Calculated properties

According to vdW-DF-C09, triclinic C₁₀CdMn₂O₁₀ in P1̄, no. 2 has a calculated energy band gap of 2.93 eV. At the PET-MAD-S 1.6+D3(BJ) (machine-learned potential) level, RbCuF6 in R-3 shows an elastic stiffness constant C11 of 33.51 GPa, an elastic stiffness constant C12 of 15.02 GPa, an elastic stiffness constant C13 of 10.60 GPa, an elastic stiffness constant C33 of 42.43 GPa and an elastic stiffness constant C44 of -3.28 GPa. At the HSE level, monoclinic iron(II) diphosphate in C2/m, no. 12 (+0.5% uniaxial strain parallel to [010]) shows a cell length a of 6.518 Å, a cell parameter along the b axis of 8.022 Å, a unit cell dimension c of 4.721 Å, a calculated density of 3.913 g cm⁻³, a nearest-neighbor distance averaged over all atoms of 1.614 Å and a minimum first-shell distance around O of 1.516 Å. According to evGW@r²SCAN, cyclohexasulfur (elemental sulfur) has an energy at which optical absorption first reaches 10 per micrometre of 5.467 eV, a reflectance at 589 nm of 14.18 %, a refractive index at 589 nm of 2.208, an absorption index k at 589 nm of 0.000, a refractive index at 193 nm of 2.885 and an absorption index k at 193 nm of 1.320. Experiment gives S (orthorhombic, Fddd) a refractive index of 2.04 (at 589 nm, single value). At the HSE06+D3 level, body-centered cubic argon shows a CBM effective mass of 0.61 m0. In experiments on Ar (solid, Fm-3m), the electron mass is 0.45 m_e (from Wannier series of methyl iodide impurity, impurity absorption spectra). At the GGA-PBEsol level, orthorhombic KCNS (+3% uniaxial strain parallel to [100]) shows a CBM effective mass of 0.85 m0. According to DD-r²SCANH, HfZrMo4O16 in C2/m (+3% uniaxial strain along [100]) has a calculated energy band gap of 5.45 eV. According to HSEsol, cubic IrSn₂ in Fm3̄m, no. 225 has a calculated energy band gap of 0.00 eV. When it is measured, the band gap is 0 eV (a metal, no gap). According to MEAM (force field), orthorhombic NiCu₅ in Cmmm, no. 65 (P = 10 GPa) has a volume per atom of 11.0 A^3/atom. At the r²SCAN level, Y4Zn3Ga in R-3m shows a cell length a of 5.039 Å, a unit cell dimension c of 24.74 Å, a calculated density of 5.690 g cm⁻³, a nearest-neighbor distance averaged over all atoms of 3.060 Å, a minimum first-shell distance around Ga of 3.087 Å and a first-shell Ga bond distance (max.) of 3.093 Å. According to SOGGA, cubic Mo₄Au₃O₁₂ in Im3̄, no. 204 (+2% (001) biaxial strain, out-of-plane dimension fixed) has a DOS within ~0.4 eV of EF of 0.301 states/eV per atom. According to optB88-vdW, UCaO4 in R-3m (remark: doubtful) has a CBM effective mass of 3.79 m0. According to PET-OMAD-S (machine-learned potential), CoPSe in P21/c (at 12 GPa) has a volume per atom of 13.5 A^3/atom. According to GGA-PBEsol, Cr2Se3 in P-31c (+1% biaxial strain in the (0001) plane) has a DOS within ~0.4 eV of EF of 0.354 states/eV per atom, a spin polarisation near the Fermi level of 75.82 %, a maximum local spin moment of 2.983 μB, a ΔE vs. the undeformed cell of 1.354 meV per atom and a mean in-plane normal stress in the tension-positive convention of 1.209 GPa. Experimentally, unstrained Cr2Se3 (R-3) has an ordered moment of 2.6 μB (for Cr, 6.5 K, quoted from the magnetic structure study of Adachi et al.). According to SevenNet-0+D3(BJ) (machine-learned potential), monoclinic BeZnSiGeAs₄ in C2, no. 5 (chemically ordered, C2) has a transverse sound velocity vt of the polycrystalline aggregate of 1.920 km/s and a Debye temperature (elastic) of 236.2 K. At the HSE level, orthorhombic Ca₃LaSe₄ in Cmmm, no. 65 shows a DOS within ~0.2 eV of EF of 0.225 states/eV per atom. At the GGA-PBEsol level, Sb3Al5PAs7 in R3m shows a calculated energy band gap of 0.00 eV. According to r²SCAN+rVV10, C4H5ClN2O4 in P21/c has a calculated minimum vertical band gap of 3.387 eV. At the MACE-MPA-0 (machine-learned potential) level, tetragonal Cu₄In₃ in I4/mmm, no. 139 shows a volume per atom of 17.0 A^3/atom. At the LAK level, tetragonal AgSbF₄ in P4/mmm, no. 123 shows an energy at which optical absorption first reaches 10 per micrometre of 4.436 eV, a reflectance at 589 nm of 9.517 %, a refractive index at 589 nm of 1.892, an absorption index k at 589 nm of 0.000, a refractive index at 193 nm of 1.498 and an absorption index k at 193 nm of 1.046. According to r²SCAN, tetragonal V₃Zn₂ in I4/mmm, no. 139 (+1% uniaxial strain parallel to [110]) has a cell length a of 2.530 Å, a unit cell dimension c of 20.88 Å, a calculated density of 7.049 g cm⁻³, a nearest-neighbor distance averaged over all atoms of 2.530 Å, a minimum first-shell distance around V of 2.530 Å and a first-shell V bond distance (max.) of 2.775 Å. According to rev-vdW-DF2, trigonal SnPt₂SSe₅ in P3m1, no. 156 (biaxial ε∥ = -2.4%, (0001) plane) has a ΔE vs. the undeformed cell of 11.59 meV per atom and a mean in-plane normal stress in the tension-positive convention of -3.559 GPa. At the r²SCAN level, orthorhombic Mg₃YTe₄ in Cmmm, no. 65 (biaxial ε∥ = +2%, (001) plane) shows a volume per atom of 28.3 A^3/atom. At the LDA level, trigonal Ga₂Al₄As₃Bi₃ in P3m1, no. 156 shows a calculated energy band gap of 0.00 eV. According to GGA-PBEsol, orthorhombic Rh₅Sn₃ in Cmmm, no. 65 (biaxial ε∥ = -1.2%, (001) plane) has a DOS within ~0.2 eV of EF of 0.573 states/eV per atom, a ΔE vs. the undeformed cell of 4.413 meV per atom and a mean in-plane normal stress in the tension-positive convention of -3.622 GPa. According to SevenNet-l3i5 (machine-learned potential), Nb3As2 in P4/m has a min. optical phonon freq. at Γ (imag. as negative) of 53.87 cm-1. According to r²SCAN, monoclinic AgAuBr₄ in C2/m, no. 12 has a calculated energy band gap of 0.28 eV. According to r²SCAN, rhombohedral LaAlP₂O₆ in R3̄m, no. 166 (using the LaAlB₂O₆ cell parameters) (remark: doubtful) has a harmonic average of the effective mass of holes over crystal directions of 2.096 m0. According to rVV10, tetragonal Cu₂MnGeS₄ in I4̄2m, no. 121 has a volume per atom of 19.6 A^3/atom. According to rVV10, Kr in Fm-3m has an incompressibility of 5 GPa. Experimentally, Kr (fcc, Fm-3m) has a bulk modulus of 3.5 GPa. According to HSE, tetragonal HfRh in P4/mmm, no. 123 (using the TiRh cell parameters) has a DOS within ~0.2 eV of EF of 0.661 states/eV per atom, an average vF of 6.368 10⁵ m/s, a modulus of rigidity (Hill average) of 75.92 GPa, a VRH-averaged elastic modulus E of 212.7 GPa, an elastic stiffness constant C11 of 452.2 GPa and an elastic stiffness constant C12 of 270.9 GPa. At the HSE level, cubic Cr₄AgZnTe₈ in F4̄3m, no. 216 shows a formation energy per atom of -0.49 eV/atom.